DFT results

GaAl₂PAs₂ (I-4m2, No. 119) was studied in r2SCAN, where its hole eff. mass (directional harmonic avg.) equals 0.267 m0.

Within r2SCAN, CsCuC2 (P42/mmc) (+0.75% uniaxial strain along [110]) is found to have a static dielectric constant κ of 7.

Within LDA, Y2IrPdC (P4/mmm) is found to have an atomic volume of 18 Å³ per atom.

Within WC+SOC, Au₅Tl (Cmmm, No. 65) is found to have a density of states within about 0.2 eV of the Fermi energy of 0.316 states/eV per atom.

Within PBEsol, CaMg₂NSb (P4/mmm, No. 123) (remark: doubtful: the gap is so narrow that the bands may be crossed or inverted) is found to have a calculated smallest valence-to-conduction band gap at the same k-point of 0.076 eV.

Within HSE12s, rhombohedral Bi (R-3m, No. 166) (+3% uniaxial strain along [1-100]) is found to have a lowest zone-center optical phonon frequency (negative if imaginary) of 80.42 1/cm.

ZrSnPtS6 (Cm) was studied in optPBE-vdW, where its calculated smallest valence-to-conduction band gap at the same k-point equals 1.348 eV.

Within PBEsol, BaAgIn6 (P4/mmm) is found to have an arithmetic mean of the Voigt and Reuss shear moduli of 20.27 GPa, a Young's modulus (Voigt–Reuss–Hill average) of 53.07 GPa, an elastic stiffness coefficient c11 of 67.96 GPa, an elastic stiffness coefficient c12 of 30.52 GPa, an elastic stiffness coefficient c13 of 35.37 GPa and an elastic stiffness coefficient c33 of 80.71 GPa.

GaAl4PAs4 (Imm2) was studied in PBEsol, where its atomic volume equals 22 Å³ per atom.

hexagonal CdSe (+1.6% biaxial strain in the (11-20) plane, other dimensions held) was studied in HSE06, where its calculated smallest valence-to-conduction band gap at the same k-point equals 1.432 eV. Measurements on unstrained CdSe (P63mc) find a band gap of 1.7 eV (300 K).

Within r2SCAN, ordered Sn₀.₂₅Ge₀.₁₂₅Si₀.₆₂₅ (P3m1, No. 156) is found to have a formation energy of 0.1 eV per atom.

Within r2SCAN, ordered Sn₀.₂Ge₀.₈Se₀.₄Te₀.₆ (Cm, No. 8) (remark: without LO-TO splitting) is found to have a highest-frequency Γ mode without LO–TO splitting of 193 1/cm.

BaHgSe₂ (Amm2, No. 38) was studied in PBEsol, where its atomic volume equals 30 Å³ per atom. Experimentally, BaHgSe2 (Pmc21) has a volume of 30.76 Å³/atom (153 K, diffraction).

Within r2SCAN-L, Ir₃Si₂Al (P4/mmm, No. 123) is found to have an atomic volume of 14 Å³ per atom.

Within r2SCAN-L, Ti₃Mo₂WGe₂Si (Amm2, No. 38) is found to have a density of states within about 0.4 eV of the Fermi energy of 0.764 states/eV per atom and an excess enthalpy over a mechanical mixture of P-62m Ti₃Mo₃Ge₂Si and P-62m Ti₃W₃Ge₂Si of -1.266 meV atom⁻¹.

Within PET-OMAD-S (machine-learned potential), Ge2Se3S (Fmm2) is found to have a lowest zone-center optical phonon frequency (negative if imaginary) of -104.6 1/cm.

Within PBEsol, FrCuO₂ (Cmcm, No. 63) (remark: doubtful) is found to have a hole eff. mass (directional harmonic avg.) of 2.949 m0.

Within r2SCAN, RbVOBrCl₃ (P1, No. 1) (remark: doubtful) is found to have a CBM effective mass of 3.13 m0.

Within PBEsol, Hf₂TiCN₂ (I4/mmm, No. 139) is found to have a basal-plane ρe-ph at 300 K of 10.14 μΩ·cm, a phonon contribution to the c-axis resistivity at 300 K of 27.46 μΩ·cm, an electron-phonon coupling strength λ of 0.419 and an electron mean free path at 300 K of 8.174 nm.

Within PBEsol, Sr₂HfSe₄ (I4/mmm, No. 139) (remark: doubtful: the gap is so narrow that the bands may be crossed or inverted) is found to have a calculated smallest valence-to-conduction band gap at the same k-point of 0.410 eV.

Sr₂Ag₃In (Cm, No. 8) was studied in rev-vdW-DF2, where its density of states within about 0.2 eV of the Fermi energy equals 0.596 states/eV per atom.

Within r2SCAN, anatase-type TaNO (+1.5% biaxial strain in the (001) plane, other dimensions held) (remark: without LO-TO splitting) is found to have a highest-frequency Γ mode without LO–TO splitting of 785 1/cm. In experiments on unstrained TaNO (P21/c), the highest zone-centre phonon is 835 cm⁻¹ (powder, Raman at ambient conditions).

Within r2SCAN, TaMo8 (I4/mmm) (at 4.5 GPa) is found to have a lowest zone-center optical phonon frequency (negative if imaginary) of 130.0 1/cm.

Within HSE06, scheelite CaWO₄ (+0.75% shear strain between [001] and [110]) (remark: doubtful: the cell may not be fully relaxed) is found to have a calculated smallest valence-to-conduction band gap at the same k-point of 5.705 eV.